How well do first-principles methods describe K5In3F14 (P4/mnc)?

Volume. In the lab it is 16.90 Å³/atom (113 K, diffraction). Calculations give 16.85 Å³/atom with DFT (r2SCAN).